NbWSi2C4 in P3m1, nitrogen replacing carbon (N_C) (next to 1 Si and 3 W), 1 in 16
functional: r2SCAN meta-GGA
density of states within about 0.4 eV of the Fermi energy: 0.304 states/eV per atom

In3Ga3As2Sb4 in P3m1, neutral gallium vacancy (V_Ga) (site 3 of 3), 36-atom cell
functional: GGA-PBEsol
remark: doubtful
net μ_spin per cell: 0.329 μ_B
largest on-site spin moment: 0.041 μ_B

vanadium metal in Fd-3m
functional: v2-sregTM
calculated electronic band gap: 0.0 eV
measured: V (Im-3m): band gap 0 eV (a metal, no gap)

stannite-type copper zinc tin selenide, chlorine replacing selenium (Cl_Se), 1 in 16
functional: HSE06 hybrid DFT
remark: doubtful: it includes the strain energy of another functional's geometry
substitution energy E_sub: 0.5 eV

K5AuP2 in P63/mmc, Rb substituting for K (next to 7 K and 4 P), 1 in 30
functional: r2SCAN meta-GGA
calculated width of the largest electronic gap close to EF: 0.830 eV
calculated energy gap between occupied and unoccupied states: 0.830 eV

Na2Fe2OSe2 in I4/mmm, (100) surface, 8.0 Å film
functional: GGA-PBEsol
E_surf: 0.6 J/m2

PbF3, film with its surfaces parallel to the (001) planes, about 9 Å thick, with Cl for the outermost F
functional: DFT-LDA
IP: 8.1 eV

TiVMoCo in P4mm, Al substituting for Co, 1 in 8
functional: PET-OMat-S (machine-learned potential)
substitution energy E_sub: -0.2 eV

CaCu2GeSe4 in I-42m
functional: HSE06 hybrid DFT
V/N: 24 A^3/atom

Y2Sc2CSb2 in I4/mmm
functional: HSE06 hybrid DFT
density of states within about 0.4 eV of the Fermi energy: 0.616 states/eV per atom

Mg4ZrNb3N8 in R-3m, neutral interstitial nitrogen (N_i), 32-atom cell
functional: optB88-vdW
density of states within about 0.4 eV of the Fermi energy: 0.274 states/eV per atom

Fe3Al5 in P4/mmm, neutral Al vacancy (site 3 of 3), 32-atom cell
functional: GGA-PBEsol
largest atomic shift in the host crystal: 0.298 Å

In6P2AsSb3 in Pmm2, neutral indium vacancy (V_In) (site 1 of 6), 24-atom cell, from the pure elements
functional: r2SCAN meta-GGA
E_form: 4.4 eV

Bi2S2Se in R-3m, 2D slab, 2 layers
functional: DFT-LDA
IP: 6.1 eV

MgYPt4Al2 in R-3m
functional: PET-OMat-S (machine-learned potential)
bulk modulus B: 124 GPa

Be12Cd4Zn8Te23Br in P3m1
functional: HSE06 hybrid DFT
remark: doubtful
calculated width of the largest electronic gap close to EF: 1.177 eV
largest on-site spin moment: 0.023 μ_B